DFT results

GGA-PBEsol run on TiNiAl6 in C2/m finished: density of states within about 0.2 eV of the Fermi level = 0.419 states/eV per atom
HSE06+D3 run on C16H11N3 in P-1, at 2 GPa finished: calculated band gap = 2.38 eV
r2SCAN meta-GGA run on wurtzite-derived β-copper(I) gallium oxide, -0.8% uniaxial strain along [001] finished: volume = 11.8 Å³/atom; vs measured: unstrained CuGaO2 (Pna21): volume = 11.90 Å³/atom (293 K, diffraction)
TASK run on TiVCr2N4 in Pmmm finished: reflectance at 589 nm = 47.89 %, refractive index at 589 nm = 2.023, extinction coefficient at 589 nm = 2.528, refractive index at 193 nm = 2.279, extinction coefficient at 193 nm = 1.640
r2SCAN meta-GGA run on Co3AsO8 in R-3m, at 10 GPa finished: change in volume = -6.734 %
rev-vdW-DF2 run on AgInS in Ima2 (remark: doubtful: it relaxed to a cell whose proportions differ from the given one's by over 8%) finished: reflectance at 589 nm = 41.00 %, refractive index at 589 nm = 3.137, extinction coefficient at 589 nm = 2.038, refractive index at 193 nm = 1.204, extinction coefficient at 193 nm = 1.723
SevenNet-l3i5 (machine-learned potential) run on neptunium (Np) in P4/nmm, +2.4% biaxial strain in the (001) plane (remark: without LO-TO splitting) finished: highest zone-center phonon frequency = 125 cm-1
PET-OMat-S (machine-learned potential) run on WTi2Mo2C5 in R3m, -2.4% biaxial strain in the (0001) plane finished: volume = 10.1 Å³/atom